First-principles data

| compound | symmetry | case | functional | remark | result | measured |
|---|---|---|---|---|---|---|
| Pt4NiCo5 | Cmmm | - | r2SCAN | - | calculated density 14.65 g/cm^3; ⟨dNN⟩ 2.582 Å; unit cell dimension a 3.712 Å; unit cell dimension b 18.54 Å; c-axis length 3.733 Å; average distance between Co and its 14 nearest neighbours 2.776 Å | - |
| MgO2V | I41/amd, tetragonal | Sr-for-Mg substitution, 1 in 8 | SOGGA11-X | - | theoretical largest Eg near the Fermi energy 4.453 eV; theoretical energy of the lowest unoccupied state relative to the highest occupied state 4.453 eV; total spin moment per cell 0.000 Bohr magnetons; max. atomic spin moment ms 2.642 Bohr magnetons | - |
| B3V2 | Cmcm, orthorhombic | - | PBEsol | - | cell volume per atom 8.2 Å³/atom | volume = 8.41 Å³/atom (diffraction) |
| NbWS3Se | - | sheet | PBEsol | - | density of states within about 0.4 eV of the Fermi energy 0.458 states/eV per atom | - |
| Sc4GeO8 | C2/m | - | HSE06 | - | unit cell dimension a 12.16 Å; unit cell dimension b 3.090 Å; c-axis length 9.903 Å; calculated density 4.076 g/cm^3; ⟨dNN⟩ 1.965 Å; lattice parameter β (conventional cell) 123.6 ° | - |
| K2PdTe2 | Cmc21, orthorhombic | - | SCAN+rVV10 | - | direction-averaged hole mass mh (harmonic mean) 1.410 m₀ | - |
| Hf2Sb3Sn | P-4m2, tetragonal | neutral missing Sn atom, 24-atom cell, from the pure elements | r2SCAN-L | doubtful: it includes the strain energy of another functional's geometry | formation energy E_f -0.41 eV | - |
| Cl2Fe2O4Sr3 | I4/mmm, tetragonal | neutral H interstitial defect, 33-atom cell | r2SCAN | - | maximum change in position of a host atom 0.398 Å | - |
| Rb2NaIrBr6 | P-3m1 | (10-10) surface, 12.7 Å film | HSE06 | - | theoretical Eg 3.33 eV | - |
| LaIr2Al3 | P6/mmm | Sr substituting for La, 1 in 6 | r2SCAN | - | unit cell dimension a 5.541 Å; c-axis length 4.082 Å; average distance from the dopant site to its 18 nearest neighbors 3.376 Å; per-atom volume change ΔV/V0 0.180 % | - |
| AlLa3O | Pm-3m, cubic | - | OFR2 | - | density of states within about 0.4 eV of the Fermi energy 0.703 states/eV per atom | - |
| PdPt3Se5Te3 | R3, rhombohedral | - | MACE-MPA-0 (machine-learned potential) | - | cell volume per atom 21.8 Å³/atom | - |
| C4Nb3TaTi | Cm, monoclinic | - | OFR2 | doubtful: it includes the strain energy of another functional's geometry | formation energy per atom -0.78 eV atom⁻¹ | - |
| AuSb3Se3 | P21/m, monoclinic | Bi-for-Sb substitution (next to 2 Au and 3 Se), 1 in 12 | PBEsol | - | substitution energy E_sub 0.00 eV | - |
| NiAs-type TiSe | P63/mmc | Al substituting for Ti, 1 in 18 | r2SCAN | doubtful: the cells may differ in a second way, such as a distortion that only some of them made, so their differences needn't come from the stated change | unit cell dimension a 3.491 Å; c-axis length 6.614 Å; average distance from the dopant site to its 6 nearest neighbors 2.565 Å; per-atom volume change ΔV/V0 1.737 % | - |
| AgCu2PS4 | Pmn21 | Au substituting for Ag, 1 in 4 | PBEsol | - | substitution energy E_sub 0.56 eV | - |